First-principles data

r2SCANh gives scheelite-type barium tungstate (space group I41/a) a calculated band-gap energy of 6.2 eV.
G0W0@r2SCAN with spin-orbit coupling predicts that chalcopyrite AgFeSe2 (structure from r2SCAN relaxation) has a calculated band-gap energy of 1.2 eV. Measurements on it find a band gap of 0.23 eV (chalcopyrite).
TASK predicts that SrMgSnSe4 (strontium magnesium tin selenide) (space group Fdd2) (structure relaxed with r2SCAN+rVV10) has a calculated band-gap energy of 3.0 eV. In experiments on SrMgSnSe4 (orthorhombic), the band gap is 1.8 eV.
CAM-B3LYP predicts that CsGdCdSe3 (cesium gadolinium cadmium selenide) (space group Cmcm) (structure relaxed with r2SCAN+rVV10) has a calculated band-gap energy of 5.7 eV. In the lab, it shows a band gap of 2.54 eV (single crystal, (001) face).
HSE gives orthorhombic aluminum tungstate a calculated band-gap energy of 6.2 eV.
B3LYP predicts that fluorite-type strontium chloride (space group Fm-3m) has a calculated band-gap energy of 6.7 eV. As measured, SrCl2 (Fm-3m) has a band gap of 7.5 eV.
optB86b-vdW gives cobalt diphosphide (CoP2) (space group P21/c) a calculated band-gap energy of 0.5 eV. Experiment gives it a band gap of 0.34 eV (powder, temperature dependence of resistivity).
r2SCAN0 predicts that neodymium mononitride (NdN) (space group Fm-3m) (remark: 4f levels left out) has a calculated band-gap energy of 1.4 eV.
r2SCAN+rVV10 gives beryllonite (sodium beryllium phosphate) a calculated band-gap energy of 6.5 eV.
HSEsol gives ReO3-type scandium trifluoride a calculated band-gap energy of 8.8 eV.
r2SCANh predicts that antimony sulfobromide (SbSBr) (space group Pnma) has a calculated band-gap energy of 2.6 eV. In the lab, it shows a band gap of 2.22 eV (SbSI type).
LC-ωPBE predicts that As1 K1 Se2 (space group Cc) (structure relaxed with r2SCAN+rVV10) has a calculated band-gap energy of 6.8 eV.